ZrTc4Ge2 (space group P42/mnm) was studied in DFT (PBEsol), where its volume equals 15.5 Å³/atom.
Li2PbTeO6 (space group P312) was studied in r2SCAN+rVV10, where its volume equals 10.2 Å³/atom.
Within r2SCAN meta-GGA, ScIn2Te4 (space group Cmmm) is found to have a volume of 32.0 Å³/atom.
When TaC (Fm-3m) is measured, the volume is 11.04 Å³/atom (diffraction). TaC (space group I4/m) (no spin) was studied in r2SCAN meta-GGA, where its volume equals 14.1 Å³/atom.
Within r2SCAN meta-GGA, NaPbIrI6 (space group P312) is found to have a volume of 41.6 Å³/atom.
Na4MgIn2GeSe2S6 (space group P2/m) was studied in r2SCANh, where its volume equals 20.8 Å³/atom.
Within r2SCAN meta-GGA, Ge5As4 (space group Pnma) is found to have a volume of 38.0 Å³/atom.
Ir3InN (space group Pm-3m) was studied in r2SCAN meta-GGA, where its volume equals 14.1 Å³/atom.
YZrRe2Os2 (space group C2/m) was studied in r2SCAN meta-GGA, where its volume equals 17.6 Å³/atom.
Within r2SCAN meta-GGA, Ti2Mo2Rh2C2N (space group P63mc) is found to have a volume of 11.7 Å³/atom.
SrCa3SiTe2 (space group C2) was studied in r2SCAN+rVV10, where its volume equals 30.1 Å³/atom.
Within r2SCAN meta-GGA, La2MgIrO6 (space group P21/c) is found to have a volume of 12.4 Å³/atom.
Within r2SCAN+rVV10, Cs2Ag3Cu3Ge8Si6S24 (space group P2) is found to have a volume of 21.7 Å³/atom.
Within r2SCAN meta-GGA, half-Heusler HfRhAs (space group F-43m) is found to have a volume of 18.4 Å³/atom.
CsPd4Ge2Si (space group P4/mmm) was studied in r2SCAN meta-GGA, where its volume equals 21.4 Å³/atom.
Within DFT (PBEsol), ordered Ta0.5Nb0.5C (space group P4/nmm) is found to have a volume of 11.0 Å³/atom.